Computed values

We ran DFT (PBEsol) on Nd$_{2}$O$_{2}$S (neodymium oxysulphide) [P-3m1] (cell parameters taken from Nd$_{2}$O$_{2}$Se) and found that its largest spin moment on one atom is 2.836 μB.

We ran hybrid DFT (HSE06) on a sheet of CoCrS2Br2 and found that its largest spin moment on one atom is 3.031 μB.

We ran DFT (PBE) on BaCoSb [Pnma] and found that its largest spin moment on one atom is 1.430 μB.

When Ta$_{6}$V$_{3}$Fe$_{3}$C$_{2}$ [Imm2] is calculated with DFT (PBE), the largest spin moment on one atom is 1.800 μB.

When Gd2Ru7Tl2In14 [Cmmm] is calculated with PBE+U, the largest spin moment on one atom is 6.930 μB.

When CsMoIn$_{2}$F$_{6}$ [Fm-3m] is calculated with DFT (PBE), the largest spin moment on one atom is 1.628 μB.

We ran DFT (PBEsol) on a nanosheet of Cu$_{2}$ReBr$_{6}$ and found that its largest spin moment on one atom is 1.975 μB.

We ran DFT (PBEsol) on CoSnO3 [R-3] (remark: not the ground state) and found that its largest spin moment on one atom is 2.523 μB.

When cubic double perovskite Sr$_{2}$MnMoO$_{6}$ [Fm-3m] is calculated with hybrid DFT (HSE06) (remark: doubtful: differences from other cells or methods may come from unequal k-meshes, smearings or other settings), the largest spin moment on one atom is 4.016 μB. When Sr2MnMoO6 (P21/c) is measured, the ordered moment is 4.17 μB (for Mn, 1.8 K, neutron powder diffraction).

When LiNbO3-type TiFeO$_{3}$ is calculated with DFT (PBE), the largest spin moment on one atom is 3.435 μB and the energy relative to the Cmcm structure is -107.3 meV/atom. As measured, TiFeO3 (ilmenite, R-3) has an ordered moment of 4 μB (for Fe).

We ran DFT (r2SCAN) on Na2PdMnF7 [Imma] and found that its largest spin moment on one atom is 4.260 μB.

We ran vdW-DF on beta-manganese(II) pyrovanadate (+2.4% strain along [010], no Poisson relaxation) and found that its largest spin moment on one atom is 4.428 μB, its energy relative to the unstrained cell is 3.200 meV/atom and its uniaxial stress, positive in tension is 3.189 GPa. In the lab, unstrained Mn2V2O7 (alpha, triclinic, P-1) shows an ordered moment of 5.19 μB (single crystal, for Mn, 4 K, single-crystal neutron diffraction refinement).

When MnS [R-3m] is calculated with PBE0, the largest spin moment on one atom is 4.385 μB. Measurements on MnS (α, Fm-3m) find an ordered moment of 5 μB (for Mn, low temperature, neutron diffraction).

We ran PBE+U on CoNi$_{3}$O$_{4}$ [P2/m] (ε_[100] = +1.5%, uniaxial) and found that its largest spin moment on one atom is 2.617 μB.

When CdMn$_{3}$Te$_{4}$ [P-3m1] (pressurized to 1.5 GPa) is calculated with MS2, the largest spin moment on one atom is 4.214 μB.

We ran DFT (PBE) on Fe$_{21}$Pb$_{2}$Ge$_{6}$ [Fm-3m] and found that its largest spin moment on one atom is 3.020 μB.

When V$_{3}$CrO$_{4}$F$_{4}$ [Ama2] is calculated with PBE+U, the largest spin moment on one atom is 3.020 μB.

When Rb$_{4}$V$_{2}$O$_{5}$ [P2$_{1}$/c] is calculated with DFT (r2SCAN), the largest spin moment on one atom is 1.780 μB.

We ran DFT (PBEsol) on CrPtO$_{2}$ [C2/m] (+2% equibiaxial strain in (010), other strain components zero) (remark: doubtful: the result may have an error that comes from the set-up or the analysis) and found that its largest spin moment on one atom is 2.206 μB.

When HfNbTi2O8 [Cmm2] is calculated with DFT (PBEsol), the largest spin moment on one atom is 0.281 μB.

When MgNiCr$_{4}$O$_{8}$ [F-43m] is calculated with DFT (PBEsol) (remark: doubtful: a reported test of magnetic order or of stability may not show what is said of it), the largest spin moment on one atom is 2.317 μB.

When NbV [Pm-3m] is calculated with PBE+SOC (remark: doubtful), the largest spin moment on one atom is 0.000 μB.

When NiCrO$_{4}$ (nickel(II) chromate) [Cmcm] (ε$_{biax}$ = +1.6% in the (001) plane) is calculated with PBEsol+U, the largest spin moment on one atom is 1.550 μB.

When LiMnF$_{5}$ [C2/c] is calculated with DFT (r2SCAN), the largest spin moment on one atom is 2.770 μB.